First-principles data

Compound	Space group	Case	experiment	Method	Remark	Result
CaCs2Mn2Te4	No. 12	-	-	PBEsol	not the ground state	maximum site-projected spin moment 4.088 μB
BeCdO4Sn	No. 113	-	-	HSE06	-	atomic volume 13 Å³/atom
Ca2Ga3MgNi4	No. 115	-	-	SevenNet-0 (machine-learned potential)	-	lowest zone-center optical phonon frequency (negative if imaginary) 56.65 cm^-1
BInN2	No. 164	-	-	HSE06	-	density of states within about 0.2 eV of the Fermi energy 0.166 states/eV per atom
IrCo2	Fd-3m	-	-	BEEF-vdW	-	density of states within about 0.2 eV of the Fermi energy 1.251 states/eV per atom; spin polarisation in the vicinity of the Fermi level -77.94 %; Hill-averaged shear modulus GH 89.19 GPa; E_VRH 237.1 GPa; c11 342.4 GPa; c12 175.9 GPa
Hg2SnTe4Zn	No. 160	-	-	LDA	-	formation energy 0.0 eV atom⁻¹
Hg2SeTe3Zn2	No. 115	-	-	PBEsol+D3(BJ)	-	calculated E_gap 0.0 eV
C2CaCoCr	No. 119	-	-	r²SCAN+rVV10	doubtful: it includes the strain energy of another functional's geometry	formation energy -0.1 eV atom⁻¹
CCuPS	No. 160	-	-	mBEEF	-	formation energy 0.5 eV atom⁻¹
AlLaSe2	No. 8	at 6 gigapascals	-	r2SCAN	-	50th-percentile optical transition energy 3.018 eV
ErTi2Ga4	I4/mmm	-	a = 6.706, c = 5.47 Å (diffraction), density = 7.32 g/cm³ (YbMo2Al4 type, X-ray density, powder diffraction)	PBEsol	-	unit-cell parameter a 6.678 Å; cell parameter along the c axis 5.366 Å; volumetric mass density 7.520 g/cm3; mean nearest-neighbour (NN) spacing 2.683 Å
manganese distannide (MnSn2)	No. 140	+2.4% equibiaxial strain in (110), other strain components zero	unstrained MnSn2 (I4/mcm): ordered moment = 2.33 μB (for Mn, neutron diffraction)	optB88-vdW	-	density of states within about 0.2 eV of the Fermi energy 0.837 states/eV per atom; spin polarisation in the vicinity of the Fermi level -29.22 %; maximum site-projected spin moment 2.942 μB
Al3Ir3Ti2	No. 166	-	-	PBEsol	-	compression modulus 191 GPa
PdPu	No. 62	-	volume = 22.66 Å³/atom (diffraction)	r2SCAN	-	atomic volume 23 Å³/atom
AgCuAu3Sn3	P3m1	+1.5% biaxial strain in the (10-10) plane	-	PET-OMat-S (machine-learned potential)	-	E_strain 1.967 meV atom⁻¹; mean biaxial stress (tension positive) 1.000 GPa
Sr2SeI2	P-3m1	-	-	HSE06+D3(BJ)	-	onset of the high-absorption region (α ≥ 10/μm) 4.523 eV; 589 nm reflectivity 11.57 %; optical constant n at 589 nm 2.031; extinction coefficient k at 589 nm 0.000; optical constant n at 193 nm 2.568; extinction coefficient k at 193 nm 0.900
Y3PbC	Pm-3m	-0.8% biaxial strain in the (110) plane	-	TM	-	atomic volume 23 Å³/atom
Nb2Rh	Fmmm	-	-	rev-vdW-DF2	-	compression modulus 206 GPa
La6ZnCuAl6Si4	P-62m	-	-	r2SCAN	-	formation energy -0.6 eV atom⁻¹
silicon disulfide (SiS2)	No. 140	-	-	r²SCAN+D3(BJ)	-	me* 0.84 m0
C10H6Br2AuI4N2	No. 2	-	-	optB88-vdW	doubtful: a missing or small moment may come from starting with too little spin, or none	density of states within about 0.4 eV of the Fermi energy 0.112 states/eV per atom
Au2InZr3	No. 123	under uniaxial strain of +1% in the [001] direction	-	PET-MAD-S 1.6 (machine-learned potential)	-	atomic volume 20 Å³/atom
Zn5Te2SSe2	P1	P1 order with 61% unlike pairs	-	r2SCAN	-	formation energy -0.7 eV atom⁻¹
Hf2Ir	No. 140	-	-	r²SCAN+rVV10	-	density of states within about 0.2 eV of the Fermi energy 0.813 states/eV per atom